Computed values

Calculations on AgNi in P4/mmm, #123 with EAM (force field) yield a volume per atom of 14.5 A^3/atom. Calculations on Mn3Te4 in R-3m (on the lattice of Pt3Te4) with rev-vdW-DF2 yield a total magnetic moment per atom of 0.67 Bohr magnetons per atom. Calculations on GaInO₃ in C2/m, #12 with GGA-PBE (remark: doubtful: it includes the strain energy of another functional's geometry) yield an E_form of -1.58 eV atom⁻¹. With DFT-LDA, we obtain for hexagonal GeSb4Te7 in P-3m1 (remark: doubtful: the gap is so narrow that the bands may be crossed or inverted) a computed energy gap of 0.08 eV. Experimentally, GeSb4Te7 (amorphous) has an optical gap of 0.5 eV (film, optical transmission). With GGA-PBEsol, we obtain for GeHfNi in F4̄3m, #216 a harmonic mean of the directional hole effective masses of 0.531 m_e, a Hill shear modulus of 91.00 GPa, an isotropic Young's modulus in the Voigt–Reuss–Hill (VRH) scheme of 229.3 GPa, an elastic stiffness coefficient c11 of 275.2 GPa and an elastic stiffness coefficient c12 of 101.6 GPa. Calculations on Cd₃In₂O₈Sn in Cm, #8 (-0.8% biaxial strain in the (010) plane) with GGA-PBEsol yield a lattice parameter a of 18.24 Å, a lattice constant b of 3.517 Å, a lattice parameter c of 6.232 Å, a D_calc of 6.803 g/cm^3, a mean distance to the closest neighbouring atom of 2.103 Å and a shortest Cd nearest-neighbour distance of 2.141 Å. Calculations on CsPt₂Se₃ in R3̄m, #166 (+1% biaxial strain in the (0001) plane) with PET-OMAD-S+D3(BJ) (machine-learned potential) yield a volume per atom of 26.1 A^3/atom. With r²SCAN, we obtain for HfN₅Nb₂Ti₂ in R3m, #160 a density of states within about 0.2 eV of the Fermi energy of 0.368 states/eV per atom. Calculations on HgTe₄Zn₃ in Amm2, #38 (-1% uniaxial strain along [010]) with GGA-PBEsol yield a computed energy gap of 0.53 eV. Calculations on GaInSb₂ in Cm, #8 (Cm order with 56% unlike pairs) with PET-OMat-S (machine-learned potential) yield an E_form of -0.12 eV atom⁻¹. Calculations on Al₄GaIn₇N₁₂ in P3m1, #156 with HSE03 yield a computed minimum direct band gap of 1.364 eV. With LAK, we obtain for pyrite-type GeO₂ (at 3 GPa) a volume per atom of 8.8 A^3/atom. As measured, GeO2 (P42/mnm) at ambient pressure has a volume of 9.21 Å³/atom (diffraction).